With r2SCAN, we obtain for Fe3Ga (Pm-3n) a calculated density of 7.99 g/cm3, a ΔE vs. competing phases of 72 meV/atom, an E_coh of 4.26 eV per atom and an electronic density of states at the Fermi level N(E_F) of 0.54 per eV per atom.

With r2SCAN+U, we obtain for ZrV2O5 (Pmc21) a max. atomic moment of 1.53 μ_B, a saturation magnetic polarisation J_s of 0.00 T and a FM stabilisation energy against the most favourable competing order of -2.2 meV per magnetic atom.

With r2SCAN+rVV10, we obtain for PbGeTe2 (R3m) a cell volume per atom of 30.4 Å3/atom.

Calculations on FeO(OH) (Pmc2_1) with r2SCAN+U+rVV10 yield a heat of formation of -1.36 eV per atom. As measured, FeO(OH) (α (goethite), Pnma) has a formation enthalpy of -559.6 kJ/mol (298 K).

Calculations on Gd3Y13O24 (P1) with HSE06 yield a calculated band gap of 5.52 eV.

Calculations on ThCu5Sb3 (P2_1/m) with r2SCAN+rVV10 yield a total magnetic moment per atom of 0.00 μ_B/atom.

Calculations on SrMnSi2O6 (C2/c) with r2SCAN+U yield a max. atomic moment of 4.26 μ_B, a saturation magnetic polarisation J_s of 0.00 T and a FM stabilisation energy against the most favourable competing order of -2.5 meV per magnetic atom.

Calculations on AuGa2 (Fm-3m) with the RPA on the volume (on r2SCAN's orbitals) yield an equilibrium volume V_0 within the random phase approximation (RPA) of 18.64 Å3/atom. Measurements on AuGa2 (Fm-3m) find a volume of 18.57 Å³/atom (diffraction).

With r2SCAN, we obtain for Gd3YHf3O11 (P1) a calculated density of 8.40 g/cm3, a ΔE vs. competing phases of 87 meV/atom and an E_coh of 7.31 eV per atom.

With r2SCAN, we obtain for LaAgRuO4 (Pmc2_1) a calculated density of 7.12 g/cm3, a ΔE vs. competing phases of 33 meV/atom, an E_coh of 5.41 eV per atom and an electronic density of states at the Fermi level N(E_F) of 0.06 per eV per atom.

With r2SCAN+rVV10, we obtain for YZr2Te3 (Pmmn) a heat of formation of -1.08 eV per atom.

With r2SCAN+rVV10, we obtain for Zn2GaO3(NO3) (Pbca) a calculated density of 4.41 g/cm3, a ΔE vs. competing phases of 51 meV/atom and an E_coh of 4.12 eV per atom.

With r2SCAN, we obtain for Co2Al3 (I4/mmm) an elastic shear modulus of 101 GPa and a modulus of elasticity of 251 GPa.

Calculations on NiGaSbS4 (Pbca) with r2SCAN+rVV10 yield a calculated density of 4.65 g/cm3, a ΔE vs. competing phases of 46 meV/atom and an E_coh of 3.81 eV per atom.

With r2SCAN+U, we obtain for Zn3RuO5 (Pmma) a total magnetic moment per atom of 0.00 μ_B/atom.

With r2SCAN, we obtain for V2CoBeB6 (Amm2) a total magnetic moment per atom of 0.00 μ_B/atom.

With r2SCAN, we obtain for Be7B2C3 (R3m) an elastic shear modulus of 235 GPa and a modulus of elasticity of 511 GPa.

With r2SCAN, we obtain for C7HN(010) (Pnma) a specific surface energy of 0.05 J/m^2.

Calculations on Mn3AlAs3 (Cmcm) with r2SCAN+rVV10 yield a max. atomic moment of 3.37 μ_B, a saturation magnetic polarisation J_s of 0.26 T, an abs((N_↑ − N_↓)/(N_↑ + N_↓)) at E_F of 13 % and a FM stabilisation energy against the most favourable competing order of -20 meV per magnetic atom.

With r2SCAN, we obtain for MnHf2S4 (Fd-3m) a heat of formation of -1.53 eV per atom.

With r2SCAN, we obtain for Ag2Zn2O5 (P4_2mc) a calculated density of 5.82 g/cm3, a ΔE vs. competing phases of 169 meV/atom and an E_coh of 3.17 eV per atom.

Calculations on Na5MnOF5 (R3m) with r2SCAN+U yield a bulk modulus K of 58 GPa.

Calculations on TlCaCd4O(OH)6F5 (Pm) with r2SCAN+rVV10 yield an elastic shear modulus of 28 GPa and a modulus of elasticity of 77 GPa.

Calculations on Zn2InAlS5 (P31m) with optB86b-vdW yield a calculated density of 3.91 g/cm3.